DFT results

crystal & symmetry & case & functional & result & experiment \\
\hline
SrScCrO$_{4}$ & No. 62 & - & PBE+U & a-axis length 6.446 Å; b lattice parameter 6.235 Å; cell length c 11.67 Å & - \\
MoFeAl$_{6}$ & No. 12 & biaxially strained by -1.2% in the (100) plane & DFT-PBEsol & a-axis length 8.935 Å; b lattice parameter 3.586 Å; cell length c 7.698 Å; crystal density 4.682 g cm⁻³; ⟨d$_{NN}$⟩ 2.610 Å; shortest Mo–X distance (X in the first shell) 2.705 Å & - \\
Mo$_{3}$CrCN$_{3}$ & No. 6 & under an applied pressure of 1.5 GPa & DFT-PBEsol & a-axis length 5.501 Å; b lattice parameter 2.817 Å; cell length c 5.573 Å; crystal density 8.677 g cm⁻³; ⟨d$_{NN}$⟩ 2.099 Å; shortest Mo–X distance (X in the first shell) 2.092 Å & - \\
Zr$_{2}$TiN$_{3}$ & No. 11 & - & DFT-PBEsol & a-axis length 5.448 Å; b lattice parameter 3.151 Å; cell length c 7.699 Å; crystal density 6.844 g cm⁻³; ⟨d$_{NN}$⟩ 2.183 Å; conventional-cell β 90.06 ° & - \\
Hf2TiO6 & I4/mmm & at 12 GPa & DFT-PBEsol & a-axis length 3.452 Å; cell length c 14.65 Å; crystal density 9.532 g cm⁻³; ⟨d$_{NN}$⟩ 2.104 Å; shortest Ti–X distance (X in the first shell) 2.085 Å; distance from Ti to its farthest first-shell neighbor 2.085 Å & - \\
CuInTe2 & R3m & -0.8% biaxial strain in the (0001) plane & DFT-PBEsol & a-axis length 4.312 Å; cell length c 21.62 Å; crystal density 6.204 g cm⁻³; ⟨d$_{NN}$⟩ 2.606 Å; shortest Te–X distance (X in the first shell) 2.535 Å; distance from Te to its farthest first-shell neighbor 2.843 Å & unstrained CuInTe2 (chalcopyrite, I-42d): density 6.1 g/cm³ \\
ordered MoS$_{1.25}$Se$_{0.75}$ & No. 156 & biaxially strained by -1% in the (0001) plane & PBE+D3(BJ) & a-axis length 3.163 Å; cell length c 24.75 Å; crystal density 6.047 g cm⁻³; ⟨d$_{NN}$⟩ 2.436 Å; shortest Mo–X distance (X in the first shell) 2.394 Å; distance from Mo to its farthest first-shell neighbor 2.514 Å & - \\
AlGaMgO$_{4}$ & No. 160 & biaxially strained by +2.4% in the (11$\bar{2}$0) plane & DFT-PBEsol & a-axis length 3.185 Å; cell length c 25.93 Å; crystal density 4.147 g cm⁻³; ⟨d$_{NN}$⟩ 1.933 Å; shortest O–X distance (X in the first shell) 1.817 Å; distance from O to its farthest first-shell neighbor 2.151 Å & - \\
GeF$_{2}$ & No. 62 & uniaxial strain ε = -1.5% along [010] & rev-vdW-DF2 & a-axis length 8.369 Å; b lattice parameter 5.230 Å; cell length c 4.348 Å; crystal density 3.860 g cm⁻³; ⟨d$_{NN}$⟩ 1.904 Å; shortest F–X distance (X in the first shell) 1.862 Å & unstrained GeF2 (orthorhombic, P212121): density 3.64 g/cm³ (298 K) \\
CsRbPb2Sn2O7 & P3 & - & DFT-PBEsol & a-axis length 6.171 Å; cell length c 8.696 Å; crystal density 5.686 g cm⁻³; ⟨d$_{NN}$⟩ 2.159 Å; shortest Sn–X distance (X in the first shell) 1.952 Å; distance from Sn to its farthest first-shell neighbor 1.965 Å & - \\
K$_{3}$CrF$_{7}$ & No. 127 & ferromagnetically ordered & DFT-PBE & a-axis length 8.032 Å; cell length c 5.643 Å; crystal density 2.758 g cm⁻³; ⟨d$_{NN}$⟩ 2.172 Å & - \\
Hf5MoC4 & P-3m1 & at 4 GPa & DFT-PBEsol & a-axis length 3.201 Å; cell length c 15.81 Å; crystal density 12.27 g cm⁻³; ⟨d$_{NN}$⟩ 2.191 Å; shortest C–X distance (X in the first shell) 2.166 Å; distance from C to its farthest first-shell neighbor 2.303 Å & - \\
AlBN2 & P-6m2 & at 1.5 GPa & PBE+D3(BJ) & a-axis length 2.864 Å; crystal density 2.357 g cm⁻³; ⟨d$_{NN}$⟩ 1.653 Å; shortest Al–X distance (X in the first shell) 1.653 Å; distance from Al to its farthest first-shell neighbor 1.653 Å; relative change in volume ΔV/V$_{0}$ -5.080 % & - \\
Cu$_{2}$HOI & No. 62 & - & DFT-PBEsol & a-axis length 10.69 Å; b lattice parameter 4.956 Å; cell length c 6.478 Å; crystal density 5.245 g cm⁻³; ⟨d$_{NN}$⟩ 1.726 Å; shortest O–X distance (X in the first shell) 0.983 Å & - \\
ordered Sn$_{0.5}$Ge$_{0.25}$Si$_{0.25}$O$_{2}$ & No. 6 & biaxially strained by +1.5% in the (001) plane & DFT-PBEsol & a-axis length 4.572 Å; b lattice parameter 3.061 Å; cell length c 9.008 Å; crystal density 6.141 g cm⁻³; ⟨d$_{NN}$⟩ 1.905 Å; shortest Si–X distance (X in the first shell) 1.754 Å & - \\
SrSnS$_{3}$ & No. 62 & - & DFT-PBEsol & a-axis length 8.121 Å; b lattice parameter 3.868 Å; cell length c 14.11 Å; crystal density 4.533 g cm⁻³; ⟨d$_{NN}$⟩ 2.628 Å; shortest Sn–X distance (X in the first shell) 2.459 Å & - \\
V$_{5}$B$_{2}$As & No. 140 & - & DFT-PBE & a-axis length 5.803 Å; cell length c 10.84 Å & - \\
Li$_{2}$HfMoO$_{6}$ & No. 146 & - & DFT-PBE & a-axis length 5.203 Å; cell length c 13.93 Å; crystal density 5.862 g cm⁻³; ⟨d$_{NN}$⟩ 1.951 Å & - \\
AlB3N4 & Imm2 & at 0.5 GPa & PBE+D3(BJ) & a-axis length 2.638 Å; b lattice parameter 12.49 Å; cell length c 4.708 Å; crystal density 2.471 g cm⁻³; ⟨d$_{NN}$⟩ 1.499 Å; shortest B–X distance (X in the first shell) 1.366 Å & - \\
AlTaO4 & C2/m & +1.5% biaxial strain in the (001) plane & DFT-PBE & a-axis length 12.45 Å; b lattice parameter 3.869 Å; cell length c 6.467 Å; crystal density 6.093 g cm⁻³; ⟨d$_{NN}$⟩ 1.891 Å; shortest O–X distance (X in the first shell) 1.823 Å & AlTaO4 (C2/m): a = 12.135, b = 3.776, c = 6.449 Å (database entry for the structure in Z. Anorg. Allg. Chem. 596, on the paper's own axes); unstrained AlTaO4 (alumotantite, Pbcn): density 7.47 g/cm³ \\
CoPdSi2 & P21 & +0.8% biaxial strain in the (001) plane & DFT-PBE & a-axis length 4.677 Å; b lattice parameter 4.701 Å; cell length c 4.608 Å; crystal density 7.266 g cm⁻³; ⟨d$_{NN}$⟩ 2.400 Å; shortest Co–X distance (X in the first shell) 2.368 Å & - \\
PdNi$_{6}$In$_{5}$ & No. 44 & biaxially strained by +1% in the (001) plane & DFT-PBEsol & a-axis length 5.163 Å; b lattice parameter 8.720 Å; cell length c 8.804 Å; crystal density 8.652 g cm⁻³; ⟨d$_{NN}$⟩ 2.561 Å; shortest Ni–X distance (X in the first shell) 2.537 Å & - \\
ordered Hf$_{0.25}$Zr$_{0.75}$O$_{2}$ & No. 38 & uniaxial strain ε = +2.25% along [010] & DFT-PBE & a-axis length 3.569 Å; b lattice parameter 7.394 Å; cell length c 10.53 Å; crystal density 6.932 g cm⁻³; ⟨d$_{NN}$⟩ 2.075 Å; shortest Hf–X distance (X in the first shell) 2.060 Å & - \\
Gd3Ni8Al & P63/mmc & - & PBE+U & a-axis length 5.093 Å; cell length c 16.11 Å & - \\
δ-TiN & - & uniaxial strain ε = -0.75% along [111] & DFT-PBEsol & a-axis length 4.199 Å; crystal density 5.551 g cm⁻³; ⟨d$_{NN}$⟩ 2.100 Å; shortest Ti–X distance (X in the first shell) 2.100 Å; distance from Ti to its farthest first-shell neighbor 2.100 Å; mean lateral strain ε$_{lat}$ 0.199 % & unstrained TiN (Fm-3m): density 5.43 g/cm³ (theoretical density); unstrained TiN (rock salt, Fm-3m): a = 4.24 Å (300 K) \\
ordered Al$_{0.75}$Ga$_{0.25}$Sb$_{0.5}$As$_{0.5}$ & No. 42 & - & DFT-PBE & a-axis length 8.454 Å; b lattice parameter 8.464 Å; cell length c 11.98 Å; crystal density 4.215 g cm⁻³; ⟨d$_{NN}$⟩ 2.558 Å; shortest As–X distance (X in the first shell) 2.524 Å & - \\
SiO$_{2}$ & No. 20 & - & DFT-r2SCAN & a-axis length 4.933 Å; b lattice parameter 8.820 Å; cell length c 8.209 Å; crystal density 2.235 g cm⁻³; ⟨d$_{NN}$⟩ 1.607 Å & a = 5.034, b = 8.755, c = 8.212 Å (diffraction, on the paper's own axes), density 2.26 g/cm³ (α-tridymite, natural mineral) \\
Na$_{2}$HPO$_{4}$ & No. 4 & - & DFT-r2SCAN & a-axis length 5.368 Å; b lattice parameter 6.817 Å; cell length c 5.432 Å; crystal density 2.639 g cm⁻³; ⟨d$_{NN}$⟩ 1.589 Å; conventional-cell β 116.0 ° & Na2HPO4 (nahpolite, P21/m): density 2.58 g/cm³ \\
MgCoV2O7 & C2 & - & PBE+U & a-axis length 7.695 Å; b lattice parameter 8.356 Å; cell length c 10.27 Å; conventional-cell β 111.5 ° & - \\
intermetallic HoCo9In2 & P4/mbm & - & DFT-PBE & a-axis length 8.218 Å; cell length c 4.855 Å & - \\
rutile-type MnF$_{2}$ & - & - & DFT-PBEsol & a-axis length 4.878 Å; cell length c 3.293 Å; crystal density 3.938 g cm⁻³; ⟨d$_{NN}$⟩ 2.093 Å & a = 4.873, c = 3.31 Å (tetragonal, distorted rutile), density 3980 kg/m³ (tetragonal, 298 K) \\
Hg3SeTe2 & P3m1 & -2.4% uniaxial strain along [0001] & DFT-PBEsol & a-axis length 4.554 Å; cell length c 10.79 Å; crystal density 8.017 g cm⁻³; ⟨d$_{NN}$⟩ 2.730 Å; shortest Te–X distance (X in the first shell) 2.786 Å; distance from Te to its farthest first-shell neighbor 2.805 Å & - \\